Within DFT-PBEsol, B19 TiPt [Pmma, orthorhombic] is found to have a volume of 15.1 Å³ per atom. Measurements on TiPt (Pm-3m) find a volume of 16.26 Å³/atom (diffraction).

Within HSE12s, Ba2Pt2Pd2P3 [I-4m2, tetragonal] is found to have a volume of 20.1 Å³ per atom.

C6H8N2O3 [C2/c, monoclinic] (under 1.5 GPa pressure) was studied in PET-OMAD-S+D3(BJ) (machine-learned potential), where its volume equals 7.8 Å³ per atom. Measurements on C6H8N2O3 (C2/c) at ambient pressure find a volume of 9.15 Å³/atom (120 K, diffraction).

Ag4CuCl5 [R3m] was studied in DFT-r2SCAN, where its volume equals 24.4 Å³ per atom.